DFT results

YMn2Ge2 in I4/mmm
functional: r²SCAN
volume: 18.1 Å³ per atom

CoNi4Zn2Ga2Ge2 in Immm
functional: r²SCAN
volume: 12.6 Å³ per atom

Mn5GaB2 in I4/mcm
functional: r²SCAN
volume: 10.8 Å³ per atom

potassium permanganate in Pnma
functional: r2SCAN+rVV10
volume: 15.0 Å³ per atom
experiment: volume = 16.20 Å³/atom (diffraction)

Hg6GeS8 in P-42m
functional: r2SCAN+rVV10
volume: 25.1 Å³ per atom

Be3WN4 in Pmn2_1
functional: r2SCAN+rVV10
volume: 8.8 Å³ per atom

RbSr2NF2 in P-3m1
functional: r2SCAN+rVV10
volume: 19.4 Å³ per atom

RbAgGaAlS4 in C2/c
functional: r2SCANh
volume: 24.1 Å³ per atom

TlInS2 in C2/c
functional: r2SCAN+rVV10
volume: 27.0 Å³ per atom
experiment: TlInS2 (P63/mmc): volume = 23.63 Å³/atom (diffraction)

KBa6MgBi3Te3 in R3
functional: r2SCAN+rVV10
volume: 41.3 Å³ per atom

Ti4Hg2InC3 in P3m1
functional: r²SCAN
volume: 14.7 Å³ per atom

Ba11Ga9C60 in Amm2
functional: r2SCAN+rVV10
volume: 15.3 Å³ per atom

(H3O)Cd(HCl)I2Cl in C2/m
functional: r2SCAN+rVV10
volume: 21.9 Å³ per atom

CaPtMoO6 in P312
functional: r2SCAN+rVV10
volume: 12.8 Å³ per atom

Ra2P in R-3m
functional: r2SCAN+D4
volume: 54.6 Å³ per atom

NaAlSe2 in Cc
functional: r²SCAN
volume: 24.8 Å³ per atom
experiment: NaAlSe2 (C2/c): volume = 24.88 Å³/atom (diffraction)